DFT results

| Formula | Symmetry | Case | Functional | Remark | Result | measured |
|---|---|---|---|---|---|---|
| CaClO3ScSr | P4/nmm, tetragonal | - | r²SCAN+rVV10 | - | density 3.79 g/cm³; cohesive energy 5.96 eV/atom | - |
| Ba4Lu2O10 | C2/m, monoclinic | - | r²SCAN | - | theoretical least direct gap 2.62 eV | - |
| MgW3O8 | C2/m | - | r²SCAN+U | - | density 8.58 g/cm³; energy above competing phases 24 meV/atom | - |
| MgBe8C3N2 | P-3m1 | - | AFQMC on cohesion (against r²SCAN) | - | correction by AFQMC to the cohesive energy -0.24 eV per atom | - |
| GeMn4 (112) surface | C2/m, monoclinic | - | r²SCAN | - | work function 4.2 eV | - |
| LiBaAs | P-6m2 | (11-22) surface | r²SCAN | - | surface energy 0.6 J/m2 | - |
| NiSi2S5 | P21 | - | r²SCAN+rVV10 | - | density 2.92 g/cm³; energy above competing phases 59 meV/atom; cohesive energy 4.38 eV/atom | - |
| LiAlO2 | I-42d | (112) surface | r²SCAN+rVV10 | - | surface energy 2.0 J/m2 | - |
| P2SZn4 | P42/nmc, tetragonal | - | r²SCAN+rVV10 | - | volume 18 Å³/atom | - |
| Au3LaZn5 | Pnma, orthorhombic | - | r²SCAN | - | density 10.65 g/cm³; energy above competing phases 4 meV/atom; cohesive energy 2.86 eV/atom; states at Fermi level 0.40 per eV per atom | - |
| Sc2Mg3Co3 | P-3m1 | - | r²SCAN | the magnetic order is undecided | largest atomic moment 1.67 μB; magnetisation 0.27 T; size of the spin polarisation at Fermi level 32 %; lead of parallel spins over the best other order 0.0 meV per magnetic atom | - |
| MoCu3 | P-1 | - | r²SCAN | - | volume 13 Å³/atom | - |
| In3O3Sc | P31m, trigonal | - | r²SCAN | - | volume 17 Å³/atom | - |
| COsTa | P3, trigonal | - | PBEsol | - | net moment 0.0 μB/atom | - |
| BFe6Ga2 | Pnnm, orthorhombic | - | revTPSS | - | volume 11 Å³/atom | - |
| GeO6W2 | P21/m, monoclinic | - | r²SCAN+rVV10 | - | net moment 0.0 μB/atom | - |
| KO6RuSrTi | Pmmm, orthorhombic | - | r²SCAN | - | volume 12 Å³/atom | - |
| BOs8Si3Zr4 | Pm-3m, cubic | - | r²SCAN | - | bulk modulus 258 GPa | - |
| LaO4P | I41/a, tetragonal | no spin | r²SCAN+rVV10 | - | energy of formation -3.3 eV/atom | LaO4P (P21/c): formation enthalpy = -3.445 eV/atom (powder, 298 K, oxide melt solution calorimetry) |
| Sc2O2(SeO3) | P-1 | - | HSE06 | - | theoretical band gap 5.6 eV | - |
| C2Nb7 | P21, monoclinic | - | r²SCAN | - | energy of formation -0.2 eV/atom | - |
| C2La2LiO12V3 | P-1, triclinic | - | HSE06 | - | theoretical band gap 2.0 eV | - |
| IrSi | P213, cubic | - | r²SCAN | - | density 13.81 g/cm³; energy above competing phases 131 meV/atom; cohesive energy 6.50 eV/atom; states at Fermi level 0.07 per eV per atom | IrSi (Pnma): density = 13.065 g/cm³ (X-ray) |
| AgI | F-43m | - | r²SCAN | - | electronic permittivity by r2SCAN 4.71 | electronic permittivity = 4.9 (zincblende) |